Computed values

When RbFeMo2O8 (P-3, #147) is calculated with HSE (remark: not the ground state), the calculated band gap is 3.63 eV.
We ran r2SCAN+SOC on Mg5PbNb2Ir8 (Fmm2) (close pair) (remark: doubtful: the average over energy may be far from the value at the Fermi level itself, and can even change the other way) and found that its electronic DOS in a window of about ±0.4 eV centered on the Fermi energy is 0.329 states/eV per atom.
When a neutral Ga vacancy defect (v(Ga)) (next to 3 Ga, 2 Pt and 4 Zr) in ZrPtGa2 (Pnma, #62) (supercell of 32 atoms) is calculated with r²SCAN, the electronic DOS in a window of about ±0.4 eV centered on the Fermi energy is 0.333 states/eV per atom.
When Al7As4Sb3 (Imm2, #44) is calculated with HSE, the calculated largest energy gap near the Fermi level is 1.371 eV and the calculated energy of the lowest unoccupied state relative to the highest occupied state is 1.371 eV. Measurements on Al7As4Sb3 (alloy, F-43m) find a band gap of 1.64 eV (film, photocurrent spectrum).